Simulation summary

Q: What does DFT (r2SCAN) give for ordered In0.5Al0.5Sb in Amm2?
A: The lattice constant a is 5.511 Å, the lattice constant b is 5.707 Å, the lattice constant c is 6.903 Å, the density is 5.894 g/cm³, the mean distance to the nearest neighbour is 2.859 Å and the shortest distance from In to its first shell of neighbours is 2.875 Å.

Q: What does MACE-MPA-0+D3(BJ) (machine-learned potential) give for VAsO5 in P-1 (biaxial ε∥ = +3%, (001) plane)?
A: The volume is 16 Å³/atom.
In the lab, unstrained VAsO5 (P21/c) shows a volume of 11.92 Å³/atom (298 K, diffraction).

Q: What does PET-MAD-S 1.6 (machine-learned potential) give for BaCaTiNbO6 in P4mm (under 5 GPa pressure)?
A: The volume is 12 Å³/atom.

Task: estimate the DFT (LDA) result for CoSb6Te2 in P-62m.
Answer: volume 25 Å³/atom

Q: What does DFT-PBE give for rock-salt ScP in Fm-3m?
A: The density is 3.358 g/cm³, the mean distance to the nearest neighbour is 2.658 Å, the lattice constant a is 5.316 Å and the mean distance from the P site to its 6 nearest neighbours is 2.658 Å.
Measurements on it find a density of 3.364 g/cm³ (X-ray) and a = 5.312 Å (NaCl type).

Task: estimate the rigid-ion Morse (force field) result for GeSi2O6 in C2 (uniaxial [100] strain of +1.6%).
Answer: energy relative to the unstrained cell 0.608 meV/atom and uniaxial stress, positive in tension 0.933 GPa

Task: estimate the r2SCAN+D3(BJ) result for VPtSe2Te2 in Pm.
Answer: net magnetic moment 0.2 μB/atom

Q: What does AM05 give for VWSi2 in Pmmm?
A: The theoretical band gap is 0.0 eV.

Task: estimate the DFT-PBEsol result for tetragonal perovskite PbTiO3 (biaxial ε∥ = +3.6%, (100) plane).
Answer: mean electronic relative permittivity 6.782 and long-wavelength refractive index (mean over directions) 2.604
When unstrained PbTiO3 (P4mm) is measured, the electronic permittivity is 6.25. When unstrained PbTiO3 (tetragonal, P4mm) is measured, the refractive index is 2.75 (at 589 nm).

Q: What does DFT (r2SCAN) give for Li2ScTa in Pmm2 (uniaxial [100] strain of +1.5%)?
A: The theoretical band gap is 0.0 eV.

Task: estimate the vdW-DF-cx result for MgGe3Zn2O6 in P3m1.
Answer: volume 14 Å³/atom

Task: estimate the HSEsol result for a 2D form of SbInSeTe2 (remark: doubtful).
Answer: electron affinity 4.3 eV

Q: What does DFT (r2SCAN) give for CuCrS2 in R3m (biaxial ε∥ = +1%, (0001) plane) (remark: without LO-TO splitting)?
A: The highest zone-center phonon frequency is 404 cm-1.

Q: What does DFT (LDA) give for MnFe2Ni in P4/mmm (-2% uniaxial strain along [001]) (remark: doubtful)?
A: The net magnetic moment is 0.5 μB/atom.

Task: estimate the DFT (r2SCAN) result for La2Cr2GeO9 in C2/m.
Answer: largest spin moment on one atom 2.350 μB

Q: What does GFN1-xTB (tight binding) give for B2NP in P-6m2 (remark: doubtful: it relaxed to a cell whose proportions differ from the given one's by over 8%)?
A: The elastic constant C44 is 4.24 GPa and the Poisson's ratio (Hill average) is 0.419.

Task: estimate the TPSS result for fcc Cr.
Answer: theoretical band gap 0.0 eV
Measurements on Cr (phase not stated) find a band gap of 0 eV (metallic, no gap).

Task: estimate the MACE-MPA-0 (machine-learned potential) result for Fe7PtMnNi5 in P4mm.
Answer: shear modulus (Hill average) 86.29 GPa, Young's modulus (Hill average) 222.2 GPa, elastic constant C11 318.0 GPa, elastic constant C12 63.80 GPa, elastic constant C13 136.0 GPa and elastic constant C33 263.7 GPa

Q: What does DFT-PBE give for Ca2V2O5 in Pbam (remark: not the ground state)?
A: The lattice constant a is 5.297 Å, the lattice constant b is 10.44 Å, the lattice constant c is 3.884 Å, the density is 4.050 g/cm³, the mean distance to the nearest neighbour is 2.029 Å and the shortest distance from O to its first shell of neighbours is 1.928 Å.

Task: estimate the DFT-PBE result for MnInO3 in R3m (remark: not the ground state).
Answer: net magnetic moment 0.8 μB/atom

Task: estimate the DFT-PBEsol result for delafossite ScCuO2 in R-3m.
Answer: formation energy -2.5 eV/atom

Q: What does DFT-PBEsol give for InGaAlN3 in P3m1?
A: The lattice constant a is 3.261 Å, the lattice constant c is 8.066 Å, the density is 5.670 g/cm³ and the mean distance to the nearest neighbour is 1.941 Å.

Task: estimate the DFT (LDA) result for Nb3Ge in Pm-3m.
Answer: volume 16 Å³/atom
In the lab, Nb3Ge (Pm-3n) shows a volume of 17.25 Å³/atom (diffraction).

Task: estimate the PET-MAD-S 1.6 (machine-learned potential) result for ordered Ge1.5Si1.5N4 in Imm2 (biaxial ε∥ = -1.5%, (001) plane).
Answer: energy relative to the unstrained cell 6.621 meV/atom and mean in-plane stress, positive in tension -8.032 GPa